Computed values

L12-ordered Fe₃Pt, under biaxial strain of -0.5% in the (111) plane
functional: DFT (LDA)
density of states within about 0.2 eV of the Fermi level: 1.304 states/eV per atom
mean Fermi velocity: 2.848 10⁵ m/s
spin polarisation near the Fermi level: -36.64 %
largest spin moment on one atom: 2.610 μB
experiment: unstrained Fe3Pt (ordered fcc, Pm-3m): ordered moment = 2.7 μB (for Fe)

orthorhombic V₃CAs (Cmcm)
functional: DFT-HSE06
formation energy: -0.67 eV/atom

tetragonal RuCuAl₃ intermetallic (I4mm)
functional: DFT-r2SCAN
density of states within about 0.2 eV of the Fermi level: 0.232 states/eV per atom

triclinic C₂₆H₃₄N₄ (P1̄), under 3 GPa pressure
functional: GAM
calculated band gap: 1.57 eV

trigonal magnesium niobium oxide (Mg₃Nb₆O₁₁) (P3̄m1)
functional: LC-ωPBE
calculated band gap: 6.44 eV

Hf2VS5Te (P3m1)
functional: rVV10
density of states within about 0.2 eV of the Fermi level: 0.395 states/eV per atom
spin polarisation near the Fermi level: 72.96 %
largest spin moment on one atom: 1.266 μB

tetragonal terbium manganese antimonide (TbMnSb₂) (P4/nmm)
functional: DFT-r2SCAN
remark: doubtful: the cell isn't fully relaxed
density of states within about 0.2 eV of the Fermi level: 1.177 states/eV per atom
spin polarisation near the Fermi level: -50.35 %
largest spin moment on one atom: 5.971 μB

tetragonal MnPt₉Au₂ intermetallic (P4/mmm), under biaxial strain of +1.5% in the (100) plane
functional: PBEsol+DMFT
largest lasting moment of a d shell in the paramagnet: 4.027 μB
largest instantaneous moment of a d shell: 4.127 μB

CH8AsN3O4 (P21/c), at 4 GPa
functional: HSE06+D3
longest distance from N to its first shell of neighbours: 1.016 Å
change in volume: -13.13 %

VCu (P4/mmm)
functional: DFT-PBEsol
density of states within about 0.2 eV of the Fermi level: 1.175 states/eV per atom
mean Fermi velocity: 3.873 10⁵ m/s

rock-salt NaF (Fm3̄m), under biaxial strain of -0.8% in the (001) plane
functional: SevenNet-l3i5 (machine-learned potential)
volume: 12.8 Å³/atom
experiment: unstrained NaF (Fm-3m): volume = 12.49 Å³/atom (341 K, diffraction)

rhombohedral ScSiTe₃ (R3̄)
functional: DFT (LDA)
calculated smallest direct gap: 0.969 eV